r2SCAN gives Zr2F in P-3m1 a V/N of 17.3 Å³/atom.

r2SCAN predicts that Ba4ZrRu3O12 in R-3m has a V/N of 14.1 Å³/atom.

HSE06 predicts that Nd3GaO6 in Cmc21 has a V/N of 14.9 Å³/atom. In experiments on it, the volume is 14.77 Å³/atom (diffraction).

r2SCAN gives DyPtGa2 in Cmcm a V/N of 18.2 Å³/atom.

r2SCAN predicts that Cu2HgSnSeS3 in Cm has a V/N of 22.1 Å³/atom.

r2SCAN gives TaV2C in Cmcm a V/N of 12.6 Å³/atom.

rev-vdW-DF2 predicts that 4H(a)-TaSe2 has a V/N of 21.9 Å³/atom. As measured, TaSe2 (P63/mmc) has a volume of 21.67 Å³/atom (diffraction).

r2SCAN gives PrPd2Cu2Ag in Imm2 a V/N of 16.9 Å³/atom.

PBEsol gives Bi11CrF36 in C2 a V/N of 12.9 Å³/atom.

r2SCAN predicts that Sc2NbAlB8 in P6/mmm has a V/N of 9.3 Å³/atom.

r2SCAN predicts that Sc2ZrOs2Cd in P4/mmm has a V/N of 18.6 Å³/atom.

r2SCAN predicts that Rb8Li8Mg7FeO16 in Cm has a V/N of 13.9 Å³/atom.

r2SCAN gives ErNiSi in Pnma a V/N of 16.4 Å³/atom.

r²SCAN+rVV10 gives Ac2Ga2Te in R-3m a V/N of 30.6 Å³/atom.

r2SCAN predicts that Nb2PtAl3 in P63/mmc has a V/N of 15.6 Å³/atom.

r2SCAN predicts that Zr4C3N in R-3m has a V/N of 12.8 Å³/atom.

PBE0 gives Ca3La2Ag3InF18 in P3 a V/N of 13.5 Å³/atom.

r2SCAN gives Sc2GeN in P63/mmc a V/N of 15.3 Å³/atom.

r2SCAN gives Sc3FeGe3 in C2/m a V/N of 17.9 Å³/atom.

r²SCAN+rVV10 predicts that ZnBeTe2 in I-42d has a V/N of 25.2 Å³/atom.

r2SCAN predicts that Bi16FeSn15O56 in P-1 has a V/N of 13.7 Å³/atom.

r²SCAN+rVV10 gives hexagonal InGaO3 in P63/mmc a V/N of 11.5 Å³/atom. As measured, it has a volume of 11.42 Å³/atom (diffraction).

r²SCAN+rVV10 gives Ca3MoO6 in R3 a V/N of 13.1 Å³/atom.

r2SCAN predicts that Er6Ni12Al18N in Amm2 (no spin) has a V/N of 15.1 Å³/atom.

r2SCAN predicts that RbAg3Al2 in Cmcm has a V/N of 23.0 Å³/atom.

r2SCAN predicts that Ti2N in P4/nmm has a V/N of 12.2 Å³/atom. Experiment gives Ti2N (I41/amd) a volume of 12.58 Å³/atom (diffraction).

r2SCAN gives GdAgGe in P-62m a V/N of 21.1 Å³/atom. As measured, it has a volume of 20.92 Å³/atom (diffraction).

r²SCAN+rVV10 gives Ag2HgSiTeSe3 in P1 a V/N of 26.0 Å³/atom.

r2SCAN gives LaTa2Ir2 in I4/mmm a V/N of 21.2 Å³/atom.

r²SCAN+U predicts that BaMn(AsO4)2 in C2/m has a V/N of 14.0 Å³/atom.

LDA gives Bi8HgGe7Se20 in P3m1 a V/N of 24.4 Å³/atom.

HSE06 predicts that Ba2Cu3VS6 in C2/c has a V/N of 22.2 Å³/atom.